Simulation summary

formula  space group  functional  volume [Å3/atom]  lab value
Sn$_2$NiPd  Pmc2$_1$, No. 26  GGA-PBE  18.6  -
fluorite HfO$_2$  -  GGA-PBEsol  10.5  volume 11.15 Å³/atom (diffraction)